Computed values

Crystal, Space group, experiment, Method, Remark, Result
Rb₂VSe₅, C2, -, r2SCAN+rVV10 shifted to the HSE06 gap, -, n(0) 2.82; ion-clamped dielectric constant 7.94; RI at 589 nm 2.81; static electronic birefringence 1.472; 589 nm birefringence 0.400; threshold energy for direct absorption of 1 per micrometer 1.51 eV
Tb₃MnB₇, Cmcm, -, r2SCAN, "metallic, and in good metals electrons carry most of the heat", "Pugh's ratio B/G 1.13; longitudinal sound velocity 6.71 km s⁻¹; shear-wave speed c_s 4.28 km s⁻¹; Debye velocity 4.70 km s⁻¹; T_Debye 619 K; κ_L,min 1.7 W/mK"
Nb₂RhPt₉, P4/mmm, -, r2SCAN, -, PDOS(E_F) of niobium 4d orbitals per eV per atom of Nb 0.52; PDOS(E_F) of rhodium 4d orbitals per eV per atom of Rh 1.72; PDOS(E_F) of platinum 5d orbitals per eV per atom of Pt 0.46
SrSn3, P4mm, -, r2SCAN, -, energy width ΔE of the hyperbolic window 0.00 eV; average imaginary part of the interband relative permittivity (800–2500 nm) 58
K3HfS3, C2/m, -, HSE06, -, "calculated direct gap E_g^dir 1.00 eV; calculated E_gap with SO coupling 0.78 eV; calculated direct gap E_g,dir with spin-orbit coupling included 1.00 eV"
cotunnite-type stannous chloride, Pnma, "cohesive energy = 870.6 kJ/mol (atomisation enthalpy at 298 K), density = 3.95 g/cm³ (given as specific gravity), formation enthalpy = -325.1 kJ/mol (298 K, tabulated standard enthalpy of formation)", r2SCAN+rVV10, -, convex hull distance ΔE_hull 0.0 meV per atom; E_coh 3.25 eV/atom; D_calc 4.01 g cm⁻³; formation energy per atom including spin-orbit coupling -1.207 eV/atom
Y3Pt3Ga8, C2/m, -, r2SCAN, -, 450 nm reflectance 54 %; 550 nm reflectance 57 %; 633 nm reflectance 59 %; 650 nm reflectance 59 %
AgBiGe₂O₆, C2/c, -, r2SCAN shifted to the HSE06 gap, -, n(0) 2.00; ion-clamped dielectric constant 3.99; RI at 589 nm 2.05; static electronic birefringence 0.018; 589 nm birefringence 0.021; ν_d 24
Mg₂CuAl₃, P6₃/mmc, -, r2SCAN, "metallic, and in good metals electrons carry most of the heat", "Pugh's ratio B/G 1.76; longitudinal sound velocity 6.61 km s⁻¹; shear-wave speed c_s 3.76 km s⁻¹; Debye velocity 4.18 km s⁻¹; T_Debye 485 K; κ_L,min 1.2 W/mK"
NaGaBr₃, P2₁/m, -, r2SCAN+rVV10, -, NN Ga–Br separation 2.39 Å; NN Na–Br separation 2.89 Å
Ca₂BiIrO₆, R3̄, -, r2SCAN, -, formation enthalpy -1.89 eV/atom
C₃₀H₂₄Cl₂CuN₄O₂, P1̄, -, r2SCAN+rVV10, -, carbon 2p occupation number per atom 2.7; centre of gravity of the occupied C 2p states with respect to the top of the valence band -5.40 eV; oxygen 2p occupation number per atom 4.6; centre of gravity of the occupied O 2p states with respect to the top of the valence band -4.38 eV; chlorine 3p occupation number per atom 5.6; centre of gravity of the occupied Cl 3p states with respect to the top of the valence band -1.82 eV
BaLaMg₆, Amm2, -, r2SCAN, -, energy width ΔE of the hyperbolic window 0.00 eV; average imaginary part of the interband relative permittivity (800–2500 nm) 39
AuZr₄S₈, F4̄3m, -, r2SCAN, -, DOS at the Fermi level (SOC included) 0.31 per eV per atom
Pr₃Co₄Sn₁₃, Pm3̄n, -, r2SCAN, -, DOS at E_F 0.36 per eV per atom
1:2 ordered perovskite barium zinc tantalate, -, -, r2SCAN shifted to the HSE06 gap, -, n(0) 2.06; ion-clamped dielectric constant 4.26; RI at 589 nm 2.11; static electronic birefringence 0.014; 589 nm birefringence 0.016; ν_d 36
Sr₂Pd₄InSb₃, P4̄m2, -, r2SCAN, -, average volume per atom 23.2 Å³ per atom
Zr₆CoGe₂, P6̄2m, -, r2SCAN, -, "relative change in magnetic moment per unit volumetric strain, (dM/M)/(dV/V) 12.5; hydrostatic bulk modulus 122 GPa"
SrRuTeO₆, P312, -, r2SCAN, -, conduction-band effective mass parallel to the ab plane 17 m0
Ag₇S₂BrCl₂, Imm2, -, r2SCAN shifted to the HSE06 gap, -, calculated onset energy in excess of the band gap E_g 0.89 eV; threshold energy for direct absorption of 10 per micrometer 3.47 eV; direct absorption coefficient at 589 nm 0.00 per μm; η_max of an ideal 0.5 μm thick solar cell (direct transitions only) 7.8 %
Rb2Mn3S4, Ibam, -, r2SCAN+rVV10, -, ⟨V_Bader⟩(Rb) 26.5 Å3; ⟨V_Bader⟩(Mn) 13.2 Å3; ⟨V_Bader⟩(S) 30.9 Å3
Pd₃PtIn, P1̄, -, r2SCAN, -, DOS at E_F 0.48 per eV per atom
Mg₄Ag, R3̄m, -, r2SCAN, -, ⟨V_Bader⟩(Mg) 17.8 Å3; ⟨V_Bader⟩(Ag) 33.8 Å3
Ba₂ZnSc(BO₃)₃, P1̄, -, r2SCAN, -, second-order elastic constant C11 122 GPa; second-order elastic constant C12 66.3 GPa; second-order elastic constant C13 46.9 GPa; second-order elastic constant C22 143 GPa; second-order elastic constant C23 48.9 GPa; second-order elastic constant C33 214 GPa